DFT results

rock-salt BaS (space group Fm-3m), (110) surface, 11.4 Å film by PET-OMat-S (machine-learned potential) → surface formation energy 0.66 J/m²
(100)-oriented Rh2BaAsP surface (space group I4mm), 5.9 Å thick layer by PBEsol → surface formation energy 1.18 J/m²
Hf2S (space group P6_3/mmc), neutral sulfur-site vacancy (V_S), 24-atom simulation cell, Hf-rich chemical potentials by PBE → formation energy 1.00 eV
(100)-oriented LaTeF surface (space group P4/nmm), 8.5 Å thick layer by PBE+D3(BJ) → ionization energy 4.95 eV
LiI, (001)-oriented film, ≈15 Å thick, Li → Na substitution at the outermost Li sites by PBEsol → computed bandgap energy 4.05 eV
In5SbPAs3 (space group P1) by PBEsol → V/N 28.9 A^3/atom
AlAs, (10-10) film, about 14 Å thick, with Sb for the outermost As by PBEsol → ionization energy 4.46 eV
NiFe3Sb3As5 (space group Pm) by PBE → DOS near E_F (about ±0.4 eV) 0.440 states/eV per atom, spin polarization P close to the Fermi level 5.24 %, largest local magnetic moment (spin contribution) 0.570 μ_B, mixing enthalpy with respect to P2/m Fe3NiSb8 and P2/m Fe3NiAs8 45.09 meV/atom
ordered Zr0.5Ti0.5O2 (space group Pmc2_1), neutral titanium-site vacancy (V_Ti), 24-atom simulation cell by PBEsol (remark: doubtful) → computed largest gap near E_F 2.328 eV; vs expt.: undoped Zr0.5Ti0.5O2 (alloy, Pbcn): band gap = 3.65 eV (diffuse reflectance at room temperature)
HfSiC2 (space group Cmc2_1), bismuth replacing silicon (Bi_Si), +1.5% biaxial strain in the (10-10) plane (indexed on the ordered cell), 1 in 8 by r2SCAN (remark: doubtful: it includes the strain energy of another functional's geometry) → ΔE_sub 3.54 eV
(001)-oriented FeB surface (space group Pnma), 5.9 Å thick layer by PBEsol → net magnetic moment μ 0.86 μB per atom
(100)-oriented monoclinic CoGe surface, 11.6 Å thick layer by MACE-MPA-0 (machine-learned potential) → surface formation energy 1.71 J/m²
Ti2NbHfO8 (space group Cmm2), neutral oxygen-site vacancy (V_O) (site 1 of 4), 24-atom supercell, elemental reference states by MACE-MPA-0 (machine-learned potential) → formation energy 6.20 eV
TaMo (space group Cmmm), Nb substituting for Mo, 6.25% Nb by PBEsol → a-axis lattice constant 3.204 Å, unit-cell edge length b 4.615 Å, unit-cell edge length c 4.448 Å, ⟨d⟩ from the doped site to its 8 NNs 2.800 Å, per-atom volume change ΔV/V_0 0.480 %
chalcopyrite GaAgS2 (space group I-42d), neutral sulfur-site vacancy (V_S), 32-atom supercell, elemental reference states by PBEsol (remark: doubtful) → formation energy 2.29 eV
Ni5Ba2Ge4 (space group C2/m) by PBEsol → DOS near E_F (about ±0.4 eV) 0.592 states/eV per atom
Ag6InSn (space group P4/mmm), Cd substituting for In, 1 in 4 by r2SCAN → DOS near E_F (about ±0.4 eV) 0.289 states/eV per atom
Mo4SeS5Te2, free-standing 2D crystal by RPBE (remark: doubtful) → ionization energy 5.32 eV
NbWS3Se (space group P1), Br substituting for Se (next to 2 Nb and 1 W), 1 in 4 by r2SCAN+D3(BJ) → DOS near E_F (about ±0.4 eV) 0.364 states/eV per atom
cassiterite (SnO2), neutral tin-site vacancy (V_Sn), +3% biaxial strain in the (001) plane, 24-atom supercell by PBE → mean radial displacement of the defect's first coordination shell (positive outward) 0.140 Å, largest displacement of a host atom 0.162 Å
(001)-oriented alpha-cristobalite GeO2 surface, 5.5 Å thick layer by HSE03 → E_vac − E_CBM 5.71 eV
CuGa2 (space group Fm-3m) by PBEsol → DOS near E_F (about ±0.2 eV) 0.307 states/eV per atom, avg. Fermi velocity v_F 12.48 10⁵ m/s
fluorite-type CoSi2 (space group Fm-3m), (110) surface, 9.4 Å film by revPBE → work function φ 4.80 eV; vs expt.: CoSi2 (Fm-3m): work function = 4.4 eV
Hf2MoSiC4 (space group P3m1), N substituting for C (next to 1 Hf and 3 Mo), 1 in 16 by SCAN (remark: doubtful: it includes the strain energy of another functional's geometry) → ΔE_sub -1.60 eV